## Hf4Zr3N8 (space group C2/m), Sc substituting for Zr (site 2 of 2), 1 in 6
N12 results
DOS within ~0.4 eV of EF: 0.203 states/eV per atom

## Pt2Pd8Sn (space group C2/m), (001) surface, 11.9 Å film
HSE06 results
remark: doubtful: it includes the strain energy of another functional's geometry
surface energy per unit area: 1.86 J/m2

## BaSrBi2NiTe2O12 (space group R3)
PBEsol results
net magnetization: 0.11 Bohr magnetons per atom

## LiTlZnSe2 (space group C2/m), Tl_Zn (q = 0), 30 atoms/cell
r²SCAN+rVV10 results
net μ_spin per cell: 0.914 μ_B
maximum local spin moment: 0.146 μ_B

## Hf2Co6B (space group Fm-3m)
N12 results
net magnetization: 0.28 Bohr magnetons per atom

## CoGa2Al6 (space group P-62m), (10-10) surface, 11.8 Å film
OFR2 results
DOS within ~0.2 eV of EF: 0.406 states/eV per atom

## Ag2HgSnSeSTe2 (space group Cm)
r²SCAN results
remark: doubtful: it includes the strain energy of another functional's geometry
alloy formation enthalpy from the Fmm2 parent compounds Ag2HgSnSe2Te2 and Ag2HgSnS2Te2: -1.067 meV/atom

## lanthanum aluminate (space group Imma), Ga_Al, site fraction 1/12
HSE06 results
calculated largest gap near EF: 5.255 eV
calculated highest occupied to lowest unoccupied eigenvalue gap: 5.255 eV
experiment: undoped LaAlO3 (amorphous): band gap = 5.6 eV

## BaYZn2Ge2 (space group P-3m1), (11-20) surface, 8.5 Å film
r²SCAN results
mean NN distance: 2.698 angstrom
slab thickness between the outermost nuclei: 6.761 angstrom
minimum nearest-neighbour distance: 2.412 angstrom

## Ta2CrS6 (space group C2/m), V_Ta (q = 0), 36 atoms/cell
PBEsol results
remark: doubtful: the average over energy may be far from the value at the Fermi level itself, and can even change the other way
DOS within ~0.4 eV of EF: 0.216 states/eV per atom
spin polarization ratio near the Fermi energy: 42.07 %

## Mg14InBi (space group P-6m2), Li_Mg (next to 1 Bi, 1 In and 10 Mg), site fraction 1/42
r²SCAN+rVV10 results
energy of substitution: -0.36 eV

## Y4N2Br5Cl (space group Cm)
SevenNet-l3i5+D3(BJ) (machine-learned potential) results
formation enthalpy: -2.10 eV atom⁻¹

## SrCaMo2O8 (space group I-4m2), V_Mo (q = 0) (site 2 of 2), 36 atoms/cell
PBEsol results
net μ_spin per cell: 6 μ_B
maximum local spin moment: 1.365 μ_B

## CrMoFe8Rh2 (space group P-4m2)
PBEsol results
remark: doubtful
calculated bandgap: 0.00 eV

## CaLu2O4 (space group Cmcm)
r²SCAN results
cell volume per atom: 13.4 Å^3/atom
experiment: CaLu2O4 (Pnma): volume = 13.29 Å³/atom (diffraction)

## CoNi2InSb (space group P-6m2), Hg_In, site fraction 1/6
PBEsol results
remark: doubtful
net μ_spin per cell: 1.293 μ_B

## Sc2MoGa5 (space group I4mm), Mo_Ga (q = 0) (10-fold site), 32 atoms/cell
r²SCAN results
mean radial displacement of the defect's first coordination shell (positive outward): -0.004 angstrom
largest atomic shift in the host crystal: 0.176 angstrom

## cubic mercuric fluoride(110), slab thickness = 9.8 Å
BEEF-vdW results
E_vac − E_VBM: 7.63 eV

## NiAu2Sn4(001) (space group C2/m), slab thickness = 5.8 Å
PBEsol results
surface energy per unit area: 0.88 J/m2

## Mg5Sc3 (space group I4/mmm), (100) surface, 12.6 Å film
LDA results
DOS within ~0.2 eV of EF: 1.163 states/eV per atom

## Li2NiO2(0001) (space group P-3m1), slab thickness = 4.9 Å
WC results
CBM depth below vacuum: 1.16 eV

## MgPbSnS3 (space group P3m1)
HSE06 results
calculated smallest valence-to-conduction band gap at the same k-point: 0.867 eV

## InGaGe2Te6 (space group P312)
LDA results
cell volume per atom: 28.8 Å^3/atom

## La2Pd4InAl3 (space group C222), Zn_Al (5-fold site), site fraction 1/9
PBEsol results
DOS within ~0.4 eV of EF: 0.664 states/eV per atom

## Y5Ir4Ni (space group P4/mmm), (110) surface, 9.4 Å film
HISS results
workfunction: 3.57 eV

## HfTi7N8 (space group C2/m), Zr substituting for Ti (site 4 of 4), 1 in 21
r²SCAN results
energy of substitution: 0.41 eV

## Ni2AuZn (space group P4/mmm), Cu_Zn, site fraction 1/8
r²SCAN results
DOS within ~0.4 eV of EF: 0.755 states/eV per atom
spin polarization ratio near the Fermi energy: -58.69 %
net μ_spin per cell: 6.512 μ_B
maximum local spin moment: 0.461 μ_B

## CoCu3(010) (space group C2/m), slab thickness = 4.9 Å
HISS results
DOS within ~0.2 eV of EF: 0.330 states/eV per atom
maximum local spin moment: 1.975 μ_B

## TaNbV10 (space group C2/m)
PBEsol results
cell volume per atom: 13.8 Å^3/atom

## Pt2CoNiAl6 (space group Pm)
r²SCAN results
formation enthalpy: -0.79 eV atom⁻¹

## Bi2SSeI2, Br_I (site 2 of 2) in a sheet, site fraction 1/12
HSE06 results
unit-cell edge length a: 4.214 angstrom
b-axis lattice constant: 7.448 angstrom
thickness excluding van der Waals radii: 3.976 angstrom
average nearest-neighbor distance at the 3-coordinate dopant site: 3.102 angstrom
per-atom area change ΔA/A0: -0.383 %

## Ga4Al3As6Sb (space group Cm), As_Al (q = 0) (site 1 of 3), 56 atoms/cell
r²SCAN+D3(BJ) results
net μ_spin per cell: 0.000 μ_B
maximum local spin moment: 0.000 μ_B